## trigonal Si₃C in P3m1, boron incorporated on the carbon sublattice (B_C), 1 in 9
MACE-MPA-0 (machine-learned potential) results
substitution energy E_sub: -0.40 eV

## wurtzite ZnTe in P63mc, (11-20) surface, 8.6 Å film
PBE results
EA: 3.16 eV
experiment: ZnTe (F-43m): electron affinity = 3.53 eV

## Mg7Ge7C2N12 in P-1, middle pair
PBEsol results
remark: doubtful
M_tot per cell: 0.104 μB
largest atomic spin magnetic moment: 0.020 μB

## aluminum arsenide (AlAs), neutral arsenic monovacancy (V_As), 54-atom cell
PBEsol results
remark: doubtful: the moment doesn't fit the electron count, so bands are partly filled on this k-mesh
calculated widest band gap in the vicinity of the Fermi level: 0.667 eV
calculated energy gap between occupied and unoccupied states: 0.000 eV
experiment: undoped AlAs (F-43m): band gap = 2.17 eV (300 K, indirect)

## hexagonal MoWS₂Te₂ in P6̄m2, arsenic incorporated on the sulfur sublattice (As_S), 1 in 8
r2SCAN+rVV10 results
remark: doubtful
M_tot per cell: 0.248 μB
largest atomic spin magnetic moment: 0.036 μB

## monoclinic AlB₃N₂P₂ in Cm, (010) slab, 6.1 Å film
PBE+D3 results
calculated E_g^dir: 1.254 eV

## orthorhombic Sn₅MgO₆ in Pmm2
PBE+D3(BJ) results
shear modulus (VRH average): 22.54 GPa
VRH Young's modulus: 56.31 GPa
polycrystalline Poisson's ratio ν (Hill average): 0.249

## hexagonal WNbS₂Se₂ in P6̄m2
r2SCAN+D3(BJ) results
formation energy from the elements: -0.95 eV/atom

## C14 HfAl2 in P63/mmc, Ta substituting for Hf, 1 in 12
SevenNet-0 (machine-learned potential) results
substitution energy E_sub: 0.54 eV

## Cd5Se2Te3 in Cm, neutral Cd vacancy (site 1 of 5), 30-atom cell, from the pure elements
RPBE results
remark: doubtful: it includes the strain energy of another functional's geometry
defect formation energy: 2.58 eV

## tetragonal MoGeSi in I4mm, neutral silicon monovacancy (V_Si), 27-atom cell
PBEsol results
average outward displacement of the defect's nearest neighbors: -0.006 Å
maximum host-atom displacement: 0.187 Å

## ScAl2Ga3As6 in P31m
r²SCAN results
formation energy from the elements: -0.58 eV/atom

## PtMo, (001)-cut slab, about 10 Å thick ({10-10} on the underlying hexagonal axes), with Ag for the outermost Pt
vdW-DF-cx results
DOS within ~0.2 eV of E_F: 1.038 states/eV per atom

## monoclinic NaOH in P21/m, (010) surface, 10.1 Å film
PBE results
remark: doubtful: it includes the strain energy of another functional's geometry
surface energy σ: 0.42 J/m²

## cubic Laves phase Ir₂Y, scandium incorporated on the yttrium sublattice (Sc_Y), 1 in 8
PBEsol results
DOS within ~0.4 eV of E_F: 0.764 states/eV per atom

## rhombohedral FeRuBr₆ in R3
rev-vdW-DF2 results
remark: doubtful
mean atomic volume: 25.8 Å^3/atom

## Ga2SeS, sheet
AM05 results
EA: 3.52 eV

## orthorhombic Ag₃Cl₂Br in Immm
PBE results
calculated widest band gap in the vicinity of the Fermi level: 0.803 eV
calculated energy gap between occupied and unoccupied states: 0.803 eV

## WSTe in R3m, sheet, 2 layers
HSE06@PBE results
calculated E_g^dir: 1.070 eV

## orthorhombic FeMgF₄ in Cmmm, neutral iron monovacancy (V_Fe), 24-atom cell
PBEsol results
M_tot per cell: 14 μB
largest atomic spin magnetic moment: 4.058 μB

## tetragonal Zr₂SrBaO₆ in P4/mmm
r²SCAN results
lattice parameter a: 4.178 Å
cell parameter along the c axis: 8.356 Å
ρ_calc: 5.731 g cm⁻³
nearest-neighbor distance averaged over all atoms: 2.253 Å
average distance between Sr and its 12 nearest neighbours: 2.929 Å

## nickel (Ni), aluminum at a substitutional site (Al_Ni), 1 in 27
PBEsol results
remark: doubtful
M_tot per cell: 14.68 μB

## rhombohedral GaInSeTe in R3m, nanosheet, 3 layers
LDA results
remark: doubtful
EA: 5.13 eV

## InBi₂SbS₂Te₄, lead incorporated on the bismuth sublattice (Pb_Bi) (site 2 of 2) in a sheet, 1 in 4
PBEsol results
substitution energy E_sub: 0.49 eV

## RbHgF3 in Pm-3m
PBE results
shear modulus (VRH average): 14.55 GPa
VRH Young's modulus: 39.81 GPa
elastic stiffness constant C11: 85.20 GPa
elastic stiffness constant C12: 32.66 GPa
elastic stiffness constant C44: 9.58 GPa
polycrystalline Poisson's ratio ν (Hill average): 0.368

## monoclinic AlPt₂Co₃ in P2/m, zinc incorporated on the platinum sublattice (Zn_Pt) (site 1 of 3), 25% Zn
PBEsol results
DOS within ~0.4 eV of E_F: 1.167 states/eV per atom
spin polarization near E_F: -64.86 %
M_tot per cell: 9.133 μB
largest atomic spin magnetic moment: 1.511 μB

## monoclinic Sc₂MgGeO₆ in P2₁/c, (010) slab, 8.0 Å film
r²SCAN results
nearest-neighbor distance averaged over all atoms: 1.910 Å
slab thickness between the outermost nuclei: 7.039 Å
minimum interatomic distance: 1.792 Å

## barium tetrafluorostannate (BaSnF₄), neutral tin monovacancy (V_Sn) in a sheet, 24-atom cell
PBEsol results
remark: doubtful
IP: 5.56 eV

## In2GaSb3 in I-4m2, (100) surface, 6.9 Å film
PBE results
nearest-neighbor distance averaged over all atoms: 2.790 Å
slab thickness between the outermost nuclei: 5.250 Å
minimum interatomic distance: 2.696 Å

## tetragonal lead fluoride (PbF₂) in P4₁2₁2, (001) slab, 6.0 Å film
r²SCAN results
nearest-neighbor distance averaged over all atoms: 2.331 Å
slab thickness between the outermost nuclei: 4.022 Å
minimum interatomic distance: 2.289 Å

## trigonal Ga₂CO in P3m1, neutral gallium monovacancy (V_Ga) (next to 3 C and 1 O), 36-atom cell
PBE results
remark: doubtful: the average over energy may be far from the value at the Fermi level itself, and can even change the other way
DOS within ~0.4 eV of E_F: 0.125 states/eV per atom

## cubic Ba₄As₃ in I4̄3d, neutral arsenic monovacancy (V_As), 28-atom cell, As-rich
MACE-MPA-0 (machine-learned potential) results
defect formation energy: 0.37 eV